Formula & Symmetry & measured & Theory & Mean atomic volume [Å3/atom] \\
\hline
L12 PtFe$_3$ & - & volume = 12.97 Å³/atom (diffraction) & DFT (PBE) & 13.0 \\
zinc-blende SiGe & - & - & GFN1-xTB (tight binding) & 23.1 \\
D03 Fe$_3$Al & - & - & DFT (PBE) & 11.9 \\
Li$_2$AgF$_6$ & P4$_2$/mnm & - & SevenNet-0 (machine-learned potential) & 11.8 \\
zinc-blende GaAs & F-43m & volume = 22.59 Å³/atom (diffraction) & DFT-LDA & 22.1 \\
K3NaAg8S6 & Cm & - & DFT (PBEsol) & 21.6 \\
SnSi$_2$O$_6$ & C2 & - & rigid-ion Morse (force field) & 14.8 \\
Ba$_2$HfZrO$_6$ & P4/mmm & - & r2SCAN+D3(BJ)-ATM & 14.6 \\
HfO$_2$ & C2/m & HfO2 (P21/c): volume = 11.53 Å³/atom (diffraction) & r2SCAN meta-GGA & 14.3 \\
CsRb$_3$Au$_7$Sn$_2$ & R3m & - & DFT (PBEsol) & 30.0 \\
ScInO3 & R32 & - & r2SCAN meta-GGA & 12.2 \\
LaRu$_3$Si$_2$ & P6/mmm & LaRu3Si2 (P63/m): volume = 16.55 Å³/atom (diffraction) & PET-OMAD-S (machine-learned potential) & 16.3 \\